Simulation summary

Task: estimate the r2SCAN+rVV10 result for Bi3SbTe6 (P21/m).
Answer: hydrostatic pressure coefficient of the energy gap 25.2 meV/GPa, calculated change in band gap per unit volumetric strain -0.65 eV, calculated volume deformation potential of the minimum direct band gap -0.19 eV and B 25.6 GPa

Q: What does r2SCAN+U give for FeInB₂O₆ (R3̄, rhombohedral)?
A: The hydrostatic pressure coefficient of the energy gap is 14.8 meV/GPa, the calculated change in band gap per unit volumetric strain is -2.64 eV, the calculated volume deformation potential of the minimum direct band gap is -2.33 eV, the slope of ln(magnetic moment) vs. ln(volume) is 0.01 and the B is 178 GPa.

Q: What does DFT-r2SCAN give for Sr₂GeO₄ (P2₁/m, monoclinic)?
A: The hydrostatic pressure coefficient of the energy gap is 79.6 meV/GPa, the calculated change in band gap per unit volumetric strain is -4.60 eV, the calculated volume deformation potential of the minimum direct band gap is -4.60 eV and the B is 57.7 GPa.

Task: estimate the DFT-r2SCAN result for WLu₆O₁₂ (R3̄, rhombohedral).
Answer: hydrostatic pressure coefficient of the energy gap -22.0 meV/GPa, calculated change in band gap per unit volumetric strain 3.65 eV, calculated volume deformation potential of the minimum direct band gap 3.52 eV and B 166 GPa

Task: estimate the r2SCAN+rVV10 result for Cu₂C₄N₂H₄SI₂ (P1̄, triclinic).
Answer: hydrostatic pressure coefficient of the energy gap 29.7 meV/GPa, calculated change in band gap per unit volumetric strain -0.51 eV, calculated volume deformation potential of the minimum direct band gap -0.64 eV and B 17.3 GPa

Task: estimate the DFT-r2SCAN result for CrNb3Se6 (P1).
Answer: hydrostatic pressure coefficient of the energy gap -8.4 meV/GPa, calculated change in band gap per unit volumetric strain 0.52 eV, calculated volume deformation potential of the minimum direct band gap -0.71 eV, slope of ln(magnetic moment) vs. ln(volume) 1.17 and B 61.9 GPa

Q: What does DFT-r2SCAN give for BiScO3 (Pnma)?
A: The hydrostatic pressure coefficient of the energy gap is -27.0 meV/GPa, the calculated change in band gap per unit volumetric strain is 2.59 eV, the calculated volume deformation potential of the minimum direct band gap is 2.31 eV and the B is 95.6 GPa.

Task: estimate the r2SCAN+rVV10 result for C10H19NO (P21).
Answer: hydrostatic pressure coefficient of the energy gap 37.4 meV/GPa, calculated change in band gap per unit volumetric strain -0.43 eV, calculated volume deformation potential of the minimum direct band gap -0.43 eV and B 11.4 GPa

Q: What does DFT-r2SCAN give for BeLi₂GeS₄ (I4̄, tetragonal)?
A: The hydrostatic pressure coefficient of the energy gap is -15.7 meV/GPa, the calculated change in band gap per unit volumetric strain is 0.81 eV and the B is 51.6 GPa.

Experimentally, TiS2 (P-3m1) has a bulk modulus of 45.9 GPa (by x-ray diffraction under pressure).
Q: What does r2SCAN+rVV10 give for 1T-TiS₂ (P3̄m1, trigonal)?
A: The hydrostatic pressure coefficient of the energy gap is -56.5 meV/GPa, the calculated change in band gap per unit volumetric strain is 1.84 eV, the calculated volume deformation potential of the minimum direct band gap is 0.46 eV and the B is 32.5 GPa.

Task: estimate the DFT-r2SCAN result for ZrCuYS₄ (Imma, orthorhombic).
Answer: hydrostatic pressure coefficient of the energy gap -34.7 meV/GPa, calculated change in band gap per unit volumetric strain 2.59 eV, calculated volume deformation potential of the minimum direct band gap 2.59 eV and B 74.6 GPa

Q: What does DFT-r2SCAN give for TiLa₂SrN₄ (Cmcm, orthorhombic)?
A: The hydrostatic pressure coefficient of the energy gap is -29.6 meV/GPa, the calculated change in band gap per unit volumetric strain is 2.97 eV, the calculated volume deformation potential of the minimum direct band gap is 2.70 eV and the B is 100 GPa.